Computed values

Formula	Symmetry	System	observed	Functional	Remark	Calculated lowest direct bandgap [eV]
melilite-type Sr2CdGe2OS6	-	geometry optimized with r2SCAN	band gap 3.62 eV (tetragonal)	DD-RSH-CAM with spin-orbit coupling	-	4.56
spinel Tm2CdS4	-	-	band gap 2.4 eV (spinel)	DFT (PBE)	4f levels left out	1.16
Ge1 S3 Sn1	P2_1/c	lattice parameters and atomic positions from r2SCAN+rVV10	band gap 2.23 eV	QSGW	-	3.06
tetragonal Zn3P2	-	geometry optimized with r2SCAN	band gap 1.5 eV (300 K, direct)	PBE0	-	1.81
Cs2 Hg1 S8 Sn3	P2_12_12_1	-	band gap 2.72 eV (orthorhombic)	vdW-DF3-opt2	-	1.40
C4 Hg1 K2 N4	Fd-3m	-	-	r²SCAN+rVV10, corrected for spin-orbit coupling	-	6.33
orthorhombic PrScO3	-	geometry optimized with r2SCAN	band gap 4.74 eV	LC-ωPBE	4f levels left out	11.64
ZnAl2O4 spinel	Fd-3m	-	-	r²SCANh	-	5.79
antigorite m = 17 (Mg48Si34O85(OH)62)	-	-	-	HSE06+D3	-	6.39
Ba2 In2 Se5	Pbca	lattice parameters and atomic positions from r2SCAN+rVV10	-	CAM-B3LYP	-	4.93
F4 O1 W1	P-1	-	-	vdW-DF3-opt2	-	4.34
B1 Fe2 O12 P3	P6_3/m	-	-	HSE06 hybrid DFT	-	4.19